First-principles data

When ZnSe (F-43m) is measured, the volume is 22.76 Å³/atom (diffraction). zinc-blende ZnSe (F-43m) was studied in PET-MAD-S 1.6 (machine-learned potential), where its V/N equals 22.7 A^3/atom.

Within PBE+D3, Bi2CdS4 (I-42d) is found to have a V/N of 26.4 A^3/atom.